Calculated properties

We ran r²SCAN on BaSiN<sub>2</sub> in Cmce, orthorhombic and found that its net spin moment is 0.00 μB per atom.
When Al<sub>2</sub>BiAs in I-42d, tetragonal is calculated with r2SCAN+rVV10, the volume is 26.8 Å³/atom.
We ran r²SCAN on YCu<sub>4</sub>Al<sub>8</sub> in I4/mmm, tetragonal and found that its volume is 15.0 Å³/atom.
When half-Heusler ZrIrAs is calculated with the relaxation of a second structure type (r2SCAN), the change in DFT band gap on transformation to the ZrBeSi-type structure is -0.66 eV and the ΔV/V for the transformation to the ZrBeSi structure type is -6.0 %.
We ran r²SCAN on Li<sub>6</sub>Ti<sub>2</sub>O<sub>7</sub>(201) in C2/c, monoclinic and found that its γ<sub>surf</sub> is 0.77 J/m².
We ran HSE on Ag3AuS2 in R-3m and found that its calculated minimum direct energy gap is 2.73 eV.
We ran r²SCAN on In<sub>4</sub>GeSb<sub>2</sub>Te in I-42m, tetragonal and found that its K<sub>0</sub> is 43 GPa.
When Rb2SbF5 in Cmcm is calculated with diffusion Monte Carlo on cohesion (with LDA's fixed nodes, against r2SCAN), the ΔE<sub>coh</sub> (DMC − DFT) is 0.00 eV/atom.
We ran r2SCAN+rVV10 on SrICl in Pnma and found that its volume is 35.4 Å³/atom.
When c-Zr3N4 in I-43d is calculated with r²SCAN, the calculated density is 7.04 g/cm3, the ΔE vs. competing phases is 61 meV atom⁻¹ and the E<sub>coh</sub> is 6.92 eV/atom. Experimentally, it has a density of 7.15 g/cm³ (cubic (c-Zr3N4)).
We ran r²SCAN on the (110) surface of LuNiC2 in Cm (no spin) and found that its γ<sub>surf</sub> is 1.62 J/m².
When HfCuGe in I4/mmm, tetragonal is calculated with r²SCAN, the K<sub>0</sub> is 148 GPa.
When TiTaSi(010) in Fddd, orthorhombic is calculated with r²SCAN, the γ<sub>surf</sub> is 2.54 J/m².
When BaAg2SiS4 in I222 is calculated with HSE, the calculated band-gap energy is 1.96 eV. As measured, BaAg2SiS4 (I-42m) has a band gap of 2.2 eV (powder, diffuse reflectance).
We ran r²SCAN on Na<sub>3</sub>Sc(BO<sub>3</sub>)<sub>2</sub> in P2<sub>1</sub>/c, monoclinic and found that its ΔE<sub>f</sub> is -2.68 eV/atom.
We ran r²SCAN on LaScSi in I4/mmm and found that its ΔE<sub>f</sub> is -0.70 eV/atom.
When Sr<sub>3</sub>Nb<sub>5</sub>O<sub>15</sub> in P4/mbm, tetragonal is calculated with r²SCAN, the net spin moment is 0.00 μB per atom.
When YNb2O5N in P1 is calculated with HSE, the calculated minimum direct energy gap is 3.64 eV.
When ordered AgIn<sub>0.5</sub>Ga<sub>0.5</sub>Te<sub>2</sub> in I-4, tetragonal is calculated with r2SCAN+rVV10, the net spin moment is 0.00 μB per atom.
We ran r²SCAN on LiAg5Au4 in P-1 and found that its modulus of elasticity in shear is 28 GPa and its Young modulus is 77 GPa.
When Ag<sub>2</sub>PbP<sub>2</sub>O<sub>7</sub> in P-1, triclinic is calculated with r²SCAN, the ΔE<sub>f</sub> is -1.75 eV/atom.
We ran r²SCAN on Ca2Pd2Ge in Fdd2 and found that its K<sub>0</sub> is 66 GPa.
When GaAl<sub>2</sub>(PO<sub>4</sub>)<sub>3</sub> in C2, monoclinic is calculated with r²SCAN, the net spin moment is 0.00 μB per atom.
When rock-salt CaSe in Fm-3m is calculated with HSE06, on the structure from r2SCAN, of the electrons alone, at long wavelengths, the refractive index from the HSE06 hybrid functional is 2.229 and the Δn (HSE06) is 0.000. When it is measured, the refractive index is 2.274 (B1, at 589 nm).
We ran a learned potential, at 300 K with vibrations, on a structure that the potential relaxed and DFT didn't on Ga2Te5 in I4/m and found that its V(300 K) from an ML potential including phonons is 30.71 Å³/atom.
When ordered LiTe<sub>0.5</sub>S<sub>1.5</sub> in P2<sub>1</sub>/c, monoclinic is calculated with r²SCAN, the S release energy relative to solid S is 0.13 eV per S atom and the first-step mass loss due to S release is 27.0 %.
When Ti2GeN in P63/mmc is calculated with r²SCAN, the calculated density is 5.94 g/cm3, the ΔE vs. competing phases is 24 meV atom⁻¹, the E<sub>coh</sub> is 5.81 eV/atom and the density of states at the Fermi level is 0.50 per eV per atom.
We ran r²SCAN on kagome FeSn in P6/mmm and found that its modulus of elasticity in shear is 52 GPa and its Young modulus is 133 GPa.
We ran r²SCAN on cubic K<sub>2</sub>SiF<sub>6</sub> in Fm-3m, cubic and found that its net spin moment is 0.00 μB per atom.
When Cu<sub>2</sub>BeGeS<sub>4</sub> in I-4, tetragonal is calculated with AFQMC on cohesion (against r2SCAN), the ΔE<sub>coh</sub> (AFQMC − DFT) is 0.01 eV/atom.
We ran PBE0 on Al2Si2O7 in C2/c and found that its volume is 10.6 Å³/atom.
When La5Sn2O12 in C2/m is calculated with r²SCAN, the ΔE<sub>f</sub> is -3.04 eV/atom.